DFT results

## w-boron nitride [P63mc, no. 186], (10-10)-oriented surface, 11.1 Å thick film
HSE06@PBE results
electron affinity: 1.98 eV
lab value: BN (cubic, F-43m): electron affinity = -0.3 eV

## Ba2AlAs, (010) slab, approximately 8 Å thick, indexed in the ordered unit cell, with In on the outermost Al sites
GGA-PBE results
work function: 2.93 eV

## Ru3NiPt2Al6 [Cmmm]
MACE-MPA-0 (machine-learned potential) results
formation energy: -0.84 eV/atom

## Ge2Si [P3m1], neutral Si vacancy (site 4 of 4), 48-atom cell
DFT-LDA results
remark: doubtful
net spin moment of the cell: 0.000 μB

## CoPtCu [P3m1], Ru substituting for Co, 25% Ru
AM05 results
density of states within about 0.4 eV of the Fermi level: 1.001 states/eV per atom
spin polarisation near the Fermi level: -38.14 %
net spin moment of the cell: 7.231 μB
largest spin moment on one atom: 1.864 μB

## PdTeSe [P3m1], (11-20) surface, 4.0 Å film
GGA-PBE results
mean distance to the nearest neighbour: 2.537 Å
distance between the film's outermost nuclei: 2.700 Å
shortest distance between two atoms: 2.530 Å

## HfTaW2O8 [P-1, no. 2]
GGA-PBEsol results
remark: doubtful: the cell and its end members may not have kept one structure
energy of mixing from HfW3O8 and HfTa3O8 in the C2/m structure: 2.869 meV/atom

## AlIn [P4/mmm]
GGA-PBE results
density of states within about 0.4 eV of the Fermi level: 0.424 states/eV per atom
energy of mixing from In and Al in the I4/mmm structure: 187.2 meV/atom

## Pt3PdBiSb7 [R3, no. 146]
GGA-PBE results
formation energy: -0.40 eV/atom

## Si2GeN4 [P21/m], C substituting for N (site 2 of 4), 1 in 16
GGA-PBEsol results
remark: doubtful
net spin moment of the cell: 0.999 μB

## InGa5Al2N8 [I-4m2], neutral Al-on-Ga antisite (site 1 of 2), 32-atom cell
GGA-PBEsol results
mean outward shift of the defect site's first shell of neighbours: -0.045 Å
largest shift of a host atom: 0.046 Å

## TiNiGe2 [Pmn21, no. 31], (100)-oriented surface, 9.7 Å thick film
DFT-LDA results
work function: 4.53 eV

## Ta3Ga2 [P4/mbm, no. 127], (100)-oriented surface, 10.3 Å thick film
GGA-PBE results
remark: doubtful: it includes the strain energy of another functional's geometry
surface energy: 2.60 J/m2

## PtNiSi2 [Pmn21, no. 31]
GGA-PBEsol results
lattice constant a: 3.499 Å
lattice constant b: 5.341 Å
lattice constant c: 5.755 Å
density: 9.572 g/cm³
mean distance to the nearest neighbour: 2.345 Å
shortest distance between two atoms: 2.341 Å

## In3As2Sb [P1, no. 1], Si incorporated on the In sublattice (site 6 of 6), 1 out of 12
r2SCAN meta-GGA results
remark: doubtful
substitution energy: 1.35 eV

## NaYAsBr [R3m, no. 160], (11-20)-oriented surface, 12.4 Å thick film
DFT-LDA results
ionization energy: 4.42 eV

## Al3InP4 [P-43m]
MACE-MPA-0 (machine-learned potential) results
volume: 22.1 Å³/atom

## Hf2TiS6 [P-3m1]
PBE+D3(BJ) results
calculated widest gap near the Fermi level: 0.266 eV
calculated gap between filled and empty levels: 0.266 eV

## WGeSi [I4mm, no. 107], Al incorporated on the Ge sublattice, doped with 11.1% aluminum
rev-vdW-DF2 results
remark: doubtful: the average over energy may be far from the value at the Fermi level itself, and can even change the other way
density of states within about 0.4 eV of the Fermi level: 0.209 states/eV per atom

## MgZn3O4 [Cm, no. 8], (010)-oriented surface, 6.5 Å thick film
PBE0@PBE results
remark: doubtful: differences from other cells or methods may come from unequal k-meshes, smearings or other settings
calculated smallest direct gap: 4.340 eV
lab value: MgZn3O4 (alloy, P63mc): band gap = 3.83 eV (film, optical absorption)

## hexagonal zinc sulfide, (11-20)-oriented surface, 7.6 Å thick film
PET-OMAD-S+D3(BJ) (machine-learned potential) results
surface energy: 0.74 J/m2

## sodium bismuthide [Fm-3m, no. 225]
rev-vdW-DF2 results
remark: doubtful: it includes the strain energy of another functional's geometry
formation energy: -0.38 eV/atom
lab value: Na3Bi (P63/mmc): formation enthalpy = -180 kJ/mol (powder, experimental enthalpy quoted from thermochemical tables)

## Co2NiAl [I4/mmm, no. 139]
GGA-PBEsol results
density of states within about 0.2 eV of the Fermi level: 1.211 states/eV per atom
mean Fermi velocity: 2.231 10⁵ m/s
spin polarisation near the Fermi level: -68.52 %
largest spin moment on one atom: 1.293 μB

## Mg3Cd3S5Se [P3m1], neutral Mg vacancy (next to 1 S and 3 Se), 36-atom cell, from the pure elements
MACE-MPA-0+D3(BJ) (machine-learned potential) results
formation energy: 4.72 eV